Computed values

Formula & Symmetry & Case & Method & Remark & Result & measured \\
\hline
(100)-oriented RhCuAl$_4$ surface & No. 97 & 5.9 Å thick film & DFT-LDA & - & surface energy σ 1.79 J/m2 & - \\
(100)-oriented YNi$_2$Ge$_2$ surface & No. 139 & 6.1 Å thick film & GGA-PBE & doubtful & near-Fermi-level density of states (DOS, window half-width ≈ 0.2 eV) 0.728 states/eV per atom & - \\
In3Ga3Sb2As4 & Cm & (010) surface, 19.2 Å film & GGA-PBEsol & - & ionisation energy 4.55 eV & - \\
MgZrRuIn & P4mm & - & GGA-PBE & - & near-Fermi-level density of states (DOS, window half-width ≈ 0.2 eV) 0.516 states/eV per atom; avg. Fermi velocity v$_F$ 4.165 10⁵ m/s & - \\
Al3Se2S & - & sheet & GGA-PBE & - & calculated energy band gap 2.01 eV & - \\
strontium digermanide (SrGe$_2$) & No. 164 & - & PET-OMat-S (machine-learned potential) & - & cell volume per atom 26.0 Å³/atom & volume 25.11 Å³/atom (diffraction) \\
HfSnS$_4$ & No. 12 & - & PBE+D3(BJ) & - & lattice constant a 13.12 Å; lattice parameter b 3.627 Å; lattice parameter c 6.365 Å; volumetric mass density 5.276 g/cm³; nearest-neighbor distance averaged over all atoms 2.551 Å; angle between the a and c axes of the conventional cell 117.8 deg & - \\
Y$_2$CoAgBi$_2$ & No. 160 & substitutional Hf on the Y site (next to 1 Co), 1/8 substitution & GGA-PBEsol & - & lattice constant a 4.629 Å; lattice parameter c 22.64 Å; average distance from the dopant site to its nearest neighbor 2.348 Å; per-atom volume change ΔV/V$_0$ -0.828 % & - \\
LuCu$_5$ & No. 119 & substitutional Zr on the Lu site, biaxial ε$_∥$ = -2% on (001), doping level 1/4 & GGA-PBE & doubtful: it includes the strain energy of another functional's geometry & ΔE$_{sub}$ 0.18 eV & - \\
Na2Sr6BiSbO12 & R-3 & - & B3LYP & - & calculated energy band gap 3.82 eV & - \\
ordered In$_{0.75}$Al$_{0.25}$N & No. 6 & substitutional Zn on the Al site, 1/4 substitution & PET-OMAD-S (machine-learned potential) & - & ΔE$_{sub}$ 3.37 eV & - \\
γ′-Co$_3$Al & - & - & EAM (force field) & - & cell volume per atom 12.4 Å³/atom & - \\